compound & space group & case & theory & calculated direct band gap [eV] & lab value \\
\hline
BaS2 & Cmmm & (100) surface, 8.6 Å film & HSE06@PBE & 1.944 & - \\
CdTeMoO6 & P-42_1m & two-dimensional (2D) nanosheet, 2L & WC & 2.947 & bulk CdTeMoO6 (tetragonal, P-421m): band gap 3.59 eV \\
SnSi2Ge3 & I-4m2 & (100) surface, 4.1 Å film, hydrogen-capped & DFT (PBE) & 1.385 & - \\
barite-type BaSeO4 (100) surface & - & film thickness 9.2 Å & LAK & 4.352 & - \\
silver copper chloride (AgCuCl2) & P3m1 & (11-20) slab, film thickness 5.9 Å & HSEsol & 3.103 & - \\
TiSi3C4 & P3m1 & - & hybrid DFT (HSE06) & 2.187 & - \\
In3PAs2 & P3m1 & - & hybrid DFT (HSE06) & 0.478 & In3PAs2 (alloy, F-43m): band gap 0.7 eV (0 K, transmission edge and photoluminescence) \\
Sb2SSeTe & R3m & two-dimensional (2D) nanosheet, 2L & HSE06@PBE & 0.896 & - \\
ZnO & F-43m & (110) surface, 9.8 Å film & PBEsol+D3(BJ) & 1.094 & bulk ZnO (zinc blende, F-43m): band gap 3.27 eV \\
silver chloride (AgCl) & P6_3mc & (10-10) slab, film thickness 14.6 Å & rSCAN & 1.831 & bulk AgCl (Fm-3m): smallest direct gap 5.1 eV (roughly, at an unstated temperature, from the absorption edge) \\
tetragonal rutile SnO2 & - & - & HSE06@PBE & 2.830 & band gap 3.6 eV (bulk) \\
zinc-blende AlP & F-43m & (110) surface, 15.5 Å film & DFT (r2SCAN) & 1.969 & bulk AlP (zincblende, F-43m): smallest direct gap 3.62 eV (298 K) \\